At the PET-OMAD-S (machine-learned potential) level, Mg2Zn4S5Te (P3, No. 143) shows a C44 of 20.34 GPa, a Poisson's ratio (Hill) of 0.333, a v_L (polycrystal) of 4.948 km s⁻¹, a transverse elastic wave velocity in the polycrystal of 2.478 km s⁻¹ and a θ_D from elastic constants of 297.2 K.
According to DFT (PBEsol), double perovskite Ca2LaNbO6 (remark: doubtful) has a direction-averaged hole mass m_h (harmonic mean) of 3.269 mₑ.
At the SG4 level, Zr2WRu3Si3 (Amm2) shows a density of states N(E) averaged over approximately E_F ± 0.2 eV of 0.571 states/eV per atom.
According to DFT (PBEsol), TaMn2In (P4/mmm, No. 123) (alternating spin-up and spin-down (001) planes) has a cell volume per atom of 14.5 Å³ per atom.
At the DFT (PBEsol) level, Pd2B (Pnnm, No. 58) shows a cell volume per atom of 12.4 Å³ per atom. In the lab, it shows a volume of 12.47 Å³/atom (diffraction).
According to hybrid DFT (HSE06), delta-Pd2Al3 has a ΔE_f of -0.92 eV/atom.
At the DD-r²SCANH level, C22F14 (C2/m, No. 12) (at 8 GPa) shows a theoretical E_g of 3.67 eV. In the lab, C22F14 (P21/c) shows an optical gap of 1.78 eV (film, spectroscopic ellipsometry).
At the DFT (r2SCAN) level, Sr2CaHf3O9 (Pm, No. 6) shows a theoretical direct band gap of 4.848 eV.
According to PET-OMat-S (machine-learned potential), Y3As2Bi (P-3m1) has a ΔE_f of -1.32 eV/atom.
At the HSE06+D3(BJ) level, C12Cl8N4O2 (C2/m) shows a theoretical direct band gap of 2.059 eV and a direction-averaged hole mass m_h (harmonic mean) of 2.072 mₑ.
According to SevenNet-l3i5 (machine-learned potential), Zr2GaB (R-3m) has a lowest optical phonon frequency at Γ (imaginary shown as negative) of 125.8 cm^-1.
According to r²SCANh, C6H10N2O4 (Ibam, No. 72) has a theoretical direct band gap of 2.342 eV.
At the DFT (r2SCAN) level, Zn8AlGa (C2/m, No. 12) (under biaxial strain of -1% in the (001) plane) (remark: doubtful) shows a strain-induced change in total energy of 1.386 meV/atom.
At the r²SCAN+rVV10 level, NbWMoS6 (P3m1, No. 156) shows a theoretical E_g of 0.00 eV.
At the DFT (r2SCAN) level, Ga6AlInAs7Sb (Cm, No. 8) (-1% uniaxial strain parallel to [001]) shows a maximum first-shell bond length around antimony of 2.737 angstrom and a mean transverse normal strain of 0.230 %.
At the vdW-DF-cx level, cubic Hf3N4 ((110) plane strained biaxially by +3%, remaining dimensions unchanged) shows a theoretical E_g of 1.02 eV. Experiment gives unstrained Hf3N4 (I-43d) a band gap of 2.05 eV (soft X-ray absorption and emission spectroscopy).
According to DFT (PBEsol), Tl3BiTe4 (I4/mmm, No. 139) has a cell volume per atom of 32.1 Å³ per atom.
At the DFT (PBEsol) level, Co2Pd3 (C2/m) shows a cell volume per atom of 13.1 Å³ per atom.
According to vdW-DF2, In6BP2Sb5 (R3m, No. 160) has a density of states N(E) averaged over approximately E_F ± 0.4 eV of 0.119 states/eV per atom.
At the rVV10 level, Be2Sn2P3Bi (C2, No. 5) shows a density of states N(E) averaged over approximately E_F ± 0.2 eV of 0.019 states/eV per atom.
At the DFT (PBEsol) level, RuMo3 (P21/m, No. 11) (at 12 GPa) shows a density of states N(E) averaged over approximately E_F ± 0.2 eV of 0.910 states/eV per atom.
According to hybrid DFT (HSE06), CoRh4 (I4/m, No. 87) has a density of states N(E) averaged over approximately E_F ± 0.2 eV of 0.697 states/eV per atom, a spin polarization near the Fermi level of 4.26 %, a polycrystalline shear modulus in the Voigt-Reuss-Hill approximation of 115.5 GPa, a Hill-averaged Young's modulus of 294.7 GPa, a C11 of 362.1 GPa and a C12 of 147.6 GPa.
At the PET-OMat-S (machine-learned potential) level, In2BiTe (P4/mmm) shows a ΔE_f of -0.13 eV/atom.
According to DFT (r2SCAN), TiTaNbN3 (P3m1, No. 156) (at 6 GPa) has a relative volume change of -1.806 %.
At the DFT (r2SCAN) level, CaZnPH (P63mc, No. 186) shows a direction-averaged hole mass m_h (harmonic mean) of 0.415 mₑ.
At the DFT (r2SCAN) level, NbV2As (Cmcm) (on the lattice of NbV2P) shows a ⟨d_NN⟩ of 2.454 angstrom and a mean distance between the arsenic site and the 9 closest atoms of 2.483 angstrom.
According to MACE-MPA-0 (machine-learned potential), Sb2Al3PAs4 (Imm2, No. 44) has a cell volume per atom of 26.2 Å³ per atom.
At the DFT (PBEsol) level, Ag2MnGeS4 (I-4, No. 82) (magnetic ordering: UUD) shows a net magnetic moment μ of 0.21 μB per atom.
According to hybrid DFT (HSE06), CuS2O7 (P-1, No. 2) (at 9 GPa) has a net magnetic moment μ of 0.10 μB per atom.
At the DFT (PBEsol) level, Ba2BiTaO6 (R-3) (+3.6% shear strain between [1-100] and [0001]) shows a theoretical E_g of 2.38 eV. Experiment gives Ba2BiTaO6 (R-3) a band gap of 3.2 eV (film, 40 nm, optical absorption).
At the DFT (PBEsol) level, ScHfGa4 (F-43m, No. 216) shows a ΔE_f of -0.48 eV/atom.
According to DFT (r2SCAN), palmierite-type Ba3Nb2O8 (R-3m, No. 166) has a cell volume per atom of 17.4 Å³ per atom. In the lab, it shows a volume of 17.29 Å³/atom (diffraction).